DFT results

lead zirconate titanate 50/50 (Pb₂ZrTiO₆) in Cm, #8 was studied in HSE06, where its electronic dielectric constant equals 5.40, its refraction index equals 2.32, its birefringence Δn equals 0.119, its sub-gap reflectivity R equals 0.159 and its electronic polarizability equals 19.6 Å³ per formula unit. When PbZr0.5Ti0.5O3 (alloy, P4mm) is measured, the refractive index is 2.54 (film, ellipsometry at 633 nm). When PbZr0.5Ti0.5O3 (perovskite, P4mm) is measured, the electronic permittivity is 5.64 (film, spectroscopic ellipsometry).
AgMnCr₄Se₈ in F4̄3m, #216 (at 300 K) was studied in r2SCAN, where its cubic anharmonic force as a percentage of the harmonic force at classical thermal displacements equals 19, its percent 4-phonon contribution to τ⁻¹ of heat-carrying phonons equals 7 and its percentage of κ_lat carried by phonon coherences equals 3.